1. Si2CGe (Pmn21): PBEsol d_max from C to its first coordination shell 1.975 Å
2. TiPI (P3m1, #156), same cell size and shape as ZrPI: HSE06 computed minimum direct band gap 1.737 eV
3. BaZr₂O₅ (C2/m, #12): HSE06 computed minimum direct band gap 4.979 eV
4. CuAu-ordered Ga₂AsSb (P-4m2, #115): HSE06 computed minimum direct band gap 0.674 eV; vs measured: GaAs0.5Sb0.5 (alloy, F-43m): band gap 0.81 eV
5. W₂S₃Se (P-3m1, #164): HSE06@PBE computed minimum direct band gap 1.532 eV
6. GaB₃N₂As₂ (R3m, #160): GFN1-xTB (tight binding) (remark: doubtful: the gap is so narrow that the bands may be crossed or inverted) computed minimum direct band gap 0.082 eV
7. In₂SbAs (Cm, #8), Cm ordering: MS2 computed energy band gap 0.00 eV; vs measured: InAs0.50Sb0.50 (alloy, zinc blende, F-43m): band gap 0.11 eV (film, 5 K, magneto-infrared transmission)
8. LuBiAl₂O₆ (P4/mmm, #123): MACE-MPA-0 (machine-learned potential) Voigt–Reuss–Hill shear modulus 116.0 GPa, E_Hill 289.0 GPa, elastic stiffness constant C11 312.3 GPa, elastic stiffness constant C12 127.7 GPa, elastic stiffness constant C13 123.8 GPa, elastic stiffness constant C33 330.9 GPa
9. Ni₄MgGe (P-6m2, #187), P = 5 GPa: PBEsol relative volume change -2.789 %
10. CrWN₂ (Cm, #8): PBEsol avg. NN distance at the W site (5 neighbors) 2.078 Å
11. SiSn (P-3m1, #164): PBEsol cell volume per atom 26.5 Å3/atom
12. Sc₂AlGaO₆ (Cm, #8): MACE-MPA-0 (machine-learned potential) lowest optical-branch frequency at the BZ center (negative for an imaginary mode) 55.81 cm-1
13. GeSSe (Cc, #9), uniaxial [001] strain of -3%: r2SCAN computed minimum direct band gap 2.427 eV
14. GeSi₄C₅ (R3m, #160): SevenNet-l3i5+D3(BJ) (machine-learned potential) cell volume per atom 10.6 Å3/atom
15. Hf3TiSi8 (C222), +3% biaxial strain in the (001) plane, other dimensions held: PBE computed energy band gap 0.00 eV
16. TiV (I4₁/amd, #141): r2SCAN near-Fermi-level density of states (DOS, window half-width ≈ 0.2 eV) 1.843 states/eV per atom
17. Mo₂SSeTe₂ (P-6m2, #187), P-6m2 configuration, 14% heteroatomic pairs: rev-vdW-DF2 ΔE vs. P3m1 order 0.758 meV per atom
18. WMo (Cmmm, #65): r2SCAN near-Fermi-level density of states (DOS, window half-width ≈ 0.2 eV) 0.483 states/eV per atom, Fermi velocity averaged over the Fermi surface 7.972 10⁵ m/s
19. Pb₆SeTe₅ (C2/m, #12), +2.4% biaxial strain in (100), no Poisson relaxation: GLLB-SC computed minimum direct band gap 1.570 eV
20. TiRuO₃ (R3c, #161), uniaxial [0001] strain of +1%: PBEsol cell volume per atom 10.0 Å3/atom
21. AlY₆Li (P-6m2, #187): PET-MAD-S 1.6 (machine-learned potential) cell volume per atom 27.8 Å3/atom
22. ZnSiN₂ (R-3m, #166): MACE-MPA-0 (machine-learned potential) cell volume per atom 8.9 Å3/atom
23. HgZnAl₆ (P4/mmm, #123), (110) in-plane biaxial strain of +1.2%: PET-OMat-S (machine-learned potential) strain energy 0.770 meV per atom, mean in-plane stress σ_∥ (positive = tensile) 0.545 GPa
24. MnCoB2 (Pmn21), +1% uniaxial strain along [100], other dimensions held: LDA near-Fermi-level density of states (DOS, window half-width ≈ 0.2 eV) 0.468 states/eV per atom, spin polarisation in the vicinity of the Fermi level -53.03 %, maximum site-projected spin moment 1.852 μB